DFT (r2SCAN) run on KNaMnCl₆ (C2, monoclinic), 120° spiral spin structure finished: largest local spin magnetic moment μ_spin = 2.899 μ_B, energy relative to the ferromagnetically initialized state = -0.001 meV per Mn atom
r2SCAN+rVV10 run on FeBr₃ (R-3, rhombohedral), P = 1 GPa finished: largest local spin magnetic moment μ_spin = 3.935 μ_B [experimental value: FeBr3 (R-3) at ambient pressure: ordered moment 4.9 μB (single crystal, for Fe, 4.8 K, single-crystal neutron diffraction)]
DFT (PBEsol) run on MnPd₅Ni₆ (Pmm2, orthorhombic) finished: largest local spin magnetic moment μ_spin = 3.285 μ_B
DFT-LDA run on PbReF6 (R-3) finished: largest local spin magnetic moment μ_spin = 2.426 μ_B
PBEsol+SOC run on CoPt₂Pd (P4/mmm, tetragonal), ferromagnetic alignment finished: largest local spin magnetic moment μ_spin = 1.887 μ_B, maximum absolute site-resolved orbital moment m_orb = 0.082 μ_B
DFT (PBEsol) run on Ca₃CoO (Pm-3m, cubic), ferromagnetic alignment finished: largest local spin magnetic moment μ_spin = 1.334 μ_B, mean density of states in a window of roughly ±0.4 eV centred on EF = 0.938 states/eV per atom, spin polarization near EF = -49.15 %
r2SCAN+rVV10 run on stannite-type CuMn₂InSe₄ finished: largest local spin magnetic moment μ_spin = 4.340 μ_B
HISS run on HoCo3B2 (P6/mmm) finished: largest local spin magnetic moment μ_spin = 3.724 μ_B [experimental value: HoCo3B2 (phase not stated): ordered moment 5.08 μB (for Ho, 4.5 K, neutron diffraction)]
LAK run on Hf2ZrMoO8 (P-42m) finished: largest local spin magnetic moment μ_spin = 1.698 μ_B
hybrid DFT (HSE06) run on Rb2NaMnH6 (P-3m1) finished: largest local spin magnetic moment μ_spin = 2.131 μ_B
DFT (PBEsol) run on CoPd₃ (P4/nmm, tetragonal) (remark: doubtful) finished: largest local spin magnetic moment μ_spin = 1.833 μ_B [experimental value: CoPd3 (phase not stated): ordered moment 1.92 μB (for Co, neutron diffraction)]
hybrid DFT (HSE06) run on Fe₆GeO₈ (Fm-3m, cubic), P = 6 GPa finished: largest local spin magnetic moment μ_spin = 2.011 μ_B